LAK gives trigonal SnHfSe$_4$ [P-3m1, trigonal] (at 6 GPa) (remark: doubtful: the k-points may have missed a band edge, or a crossing of bands) a computed band gap E$_g$ of 0.22 eV. LDA predicts that hexagonal Ni$_6$BSi$_2$ [P-62m, hexagonal] (biaxially strained by -0.8% in the (10-10) plane) has a computed band gap E$_g$ of 0.00 eV. GFN1-xTB (tight binding) gives monoclinic SnSi$_6$C$_3$ [Cm, monoclinic] (+5.4% shear, axes [100] and [010]) a computed band gap E$_g$ of 0.00 eV. PBE0 gives monoclinic ordered Sn$_{0.25}$Ge$_{0.75}$Se [Cm, monoclinic] (+6.75% shear, axes [001] and [010]) a computed band gap E$_g$ of 0.91 eV. r²SCAN predicts that YSc4InN6 [Cm] (+2% biaxial strain in the (100) plane, other dimensions held) has a computed band gap E$_g$ of 0.88 eV. HSE06@PBE predicts that orthorhombic ZnPt$_3$O$_6$ [Cmmm, orthorhombic] has a computed band gap E$_g$ of 1.34 eV. PW91 predicts that Be2YN2Cl [P-6m2] has a computed band gap E$_g$ of 1.11 eV. PBE0@PBE gives monoclinic ordered Sn$_{0.125}$Ge$_{0.875}$S$_{0.25}$Se$_{0.75}$ [Pm, monoclinic] (biaxially strained by +1.6% in the (001) plane) a computed band gap E$_g$ of 1.88 eV. PBE+D3(BJ) gives monoclinic Lu$_2$PCl$_2$Br [P2/m, monoclinic] a computed band gap E$_g$ of 1.82 eV. HSE06@PBE predicts that monoclinic ordered W$_{0.25}$Mo$_{0.75}$Se$_{0.5}$Te$_{1.5}$ [Pm, monoclinic] has a computed band gap E$_g$ of 1.13 eV. LDA (VWN) predicts that cubic TiSc$_3$N$_4$ [Pm-3m, cubic] has a computed band gap E$_g$ of 0.00 eV. PBE gives tetragonal SZO (SrZrO$_3$) [P4mm, tetragonal] a computed band gap E$_g$ of 3.35 eV. optB88-vdW gives trigonal TiSnS$_2$Se$_2$ [P3m1, trigonal] (cell parameters taken from SnNbS$_2$Se$_2$) a computed band gap E$_g$ of 0.00 eV. HSE06@PBE gives monoclinic ordered W$_{0.5}$Mo$_{0.5}$O$_3$ [P2$_1$, monoclinic] (+2.25% shear, axes [100] and [010]) a computed band gap E$_g$ of 2.92 eV. PW91 predicts that monoclinic ordered MgS$_{0.75}$Te$_{0.25}$ [Pm, monoclinic] (ε_[010] = +2.25%, uniaxial) has a computed band gap E$_g$ of 2.28 eV. HSE06 predicts that a sheet of Bi2O2ClBr has a computed band gap E$_g$ of 3.59 eV. r²SCAN+D3(BJ) gives 1T-HfTe2 [P-3m1] a computed band gap E$_g$ of 0.00 eV. r²SCAN gives cubic perovskite STO a computed band gap E$_g$ of 2.26 eV. In the lab, it shows a band gap of 3.2 eV (298 K). PBEsol predicts that GaAlO3 [Cm] (-3% biaxial strain in the (001) plane) has a computed band gap E$_g$ of 3.41 eV. Measurements on GaAlO3 (alloy, R-3c) find a band gap of 6.45 eV (film, XPS energy-loss onset). r²SCAN+D3(BJ) gives NaIn3 [Pm-3m] a computed band gap E$_g$ of 0.00 eV. vdW-DF-cx gives rhombohedral FePSe$_3$ [R-3, rhombohedral] (biaxially strained by -1.2% in the (0001) plane) (remark: doubtful) a computed band gap E$_g$ of 0.00 eV. In the lab, unstrained FePSe3 (rhombohedral, R-3) shows an optical gap of 1.3 eV. GFN1-xTB (tight binding) predicts that β-silicon nitride has a computed band gap E$_g$ of 4.86 eV. Experimentally, Si3N4 (amorphous) has a band gap of 5.0 eV (stoichiometric). GW (G0W0@PBE) gives cristobalite-type AlPO4 [I-4] a computed band gap E$_g$ of 8.73 eV. In experiments on AlPO4 (phase not stated), the optical gap is 8.1 eV. PBE0+D3(BJ)-ATM predicts that tetragonal ordered Ba$_{0.25}$Sr$_{0.25}$Ca$_{0.5}$TiO$_3$ [I4/mmm, tetragonal] has a computed band gap E$_g$ of 4.00 eV.